When MoSe$_{8}$W$_{3}$ (space group Pmm2) is calculated with vdW-DF (remark: doubtful), the electron effective mass is 0.76 m_e.
When HfSSe$_{3}$W (space group P3m1) is calculated with PBE+D3(BJ), the electronic DOS in a window of about ±0.2 eV centered on the Fermi energy is 0.192 states/eV per atom.
We ran PBE+U on CoFO$_{3}$Te (space group P2$_{1}$/c) and found that its net magnetic moment μ is 0.0 μ_B/atom.
We ran DFT-PBEsol on B$_{4}$ReTc (space group C2/m) and found that its cell length a is 15.70 angstrom, its lattice constant b is 2.885 angstrom, its cell length c is 4.998 angstrom, its density is 10.14 g/cm³, its ⟨d$_{NN}$⟩ is 1.946 angstrom and its angle between the a and c axes of the conventional cell is 108.6 deg.
Experimentally, unstrained NiSiTi (Pnma) has a volume of 13.19 Å³/atom (diffraction). We ran DFT-PBEsol on orthorhombic NiSiTi (space group Pnma) ((001) plane strained biaxially by +1.5%) and found that its cell volume per atom is 13 A^3/atom.
When Hg$_{2}$Te$_{3}$Zn (space group C2) is calculated with DFT-PBE, the K$_{0}$ is 16 GPa.
When Al$_{2}$N$_{4}$ScY (space group Pmm2) (uniaxial strain ε = -4.5% along [100]) is calculated with DFT-PBEsol, the cell length a is 2.921 angstrom, the lattice constant b is 4.594 angstrom, the cell length c is 6.182 angstrom, the density is 4.881 g/cm³, the ⟨d$_{NN}$⟩ is 2.052 angstrom and the minimum distance from N to its nearest neighbors is 1.967 angstrom.
We ran HSE06@PBE on LiPSe$_{2}$ (space group Cc) ((100) plane strained biaxially by +0.8%) and found that its calculated minimum direct band gap is 1.600 eV.
When a sheet of SnPt2S2Te3Se (-2.4% uniaxial strain along a shortest lattice vector) is calculated with DFT-PBEsol, the electron effective mass is 0.77 m_e.
When normal spinel manganese gallium oxide is calculated with WC (remark: not the ground state), the electron effective mass is 0.16 m_e.
When O$_{10}$TaTi$_{5}$ (space group Amm2) is calculated with DFT-PBEsol, the electronic DOS in a window of about ±0.4 eV centered on the Fermi energy is 0.473 states/eV per atom.
We ran DFT-PBE on C$_{2}$MoSi (space group P$\bar{4}$m2) ((001) plane strained biaxially by +3%) and found that its (001) out-of-plane strain is -2.761 %.
We ran GFN1-xTB (tight binding) on C$_{6}$Si$_{5}$Ta (space group Pm) and found that its cell volume per atom is 12 A^3/atom.
When AuCuLi$_{4}$Sb$_{2}$ (space group R3m) ((0001) plane strained biaxially by +2%) is calculated with optB88-vdW, the energy relative to the unstrained structure is 5.411 meV per atom and the average in-plane stress (tensile positive) is 2.398 GPa.
We ran SevenNet-0 (machine-learned potential) on Cu3Au-type Pt$_{3}$Ti (lattice fixed to that of TiAl$_{3}$) and found that its shear modulus (VRH average) is 51.34 GPa, its aggregate Young's modulus Y (VRH) is 142.7 GPa, its elastic tensor component C$_{11}$ is 274.6 GPa, its elastic tensor component C$_{12}$ is 185.0 GPa, its elastic tensor component C$_{44}$ is 56.24 GPa and its Hill-averaged Poisson ratio is 0.389.
We ran DFT-PBEsol on Pb2Ga (space group I4/mmm) (remark: doubtful) and found that its electronic DOS in a window of about ±0.2 eV centered on the Fermi energy is 0.424 states/eV per atom and its Fermi-surface average of v$_{F}$ is 12.56 10⁵ m/s.
We ran DFT-PBE on a nanosheet of Cl$_{2}$FeInO$_{2}$ and found that its calculated band gap is 0.2 eV.
We ran DFT-PBEsol on HfO$_{6}$Sc$_{2}$Sr (space group Imm2) ((001) plane strained biaxially by +1.5%) and found that its cell length a is 5.839 angstrom, its lattice constant b is 8.051 angstrom, its cell length c is 5.417 angstrom, its density is 5.895 g/cm³, its ⟨d$_{NN}$⟩ is 2.067 angstrom and its minimum distance from Hf to its nearest neighbors is 1.999 angstrom.
We ran DFT (LDA) on Hg$_{2}$MnTe$_{3}$ (space group Cm) and found that its net magnetic moment μ is 0.0 μ_B/atom.
When WGePbO6 (space group P2) (at 1 GPa) is calculated with DFT-PBE, the hole effective mass (harmonic mean over directions) is 2.667 m_e.
When AlGa$_{2}$P$_{3}$ (space group Imm2) is calculated with PET-OMat-S (machine-learned potential), the cell volume per atom is 21 A^3/atom.
We ran DFT-PBEsol on O$_{9}$ReW$_{2}$ (space group Cmmm) and found that its electronic DOS in a window of about ±0.4 eV centered on the Fermi energy is 0.138 states/eV per atom.
We ran SevenNet-l3i5 (machine-learned potential) on Ti3Al (space group P63/mmc) (remark: without LO-TO splitting) and found that its maximum zone-center phonon frequency (no LO-TO splitting) is 304 cm-1.
We ran optB88-vdW on CaZnO2 (space group I41/amd) and found that its cell volume per atom is 12 A^3/atom.